Calculated properties

Crystal  Space group  Method  Volume [Å^3/atom]  observed
lead telluride (PbTe)  P63/mmc  DFT (LDA)  32.7  PbTe (Fm-3m): volume = 29.18 Å³/atom (diffraction)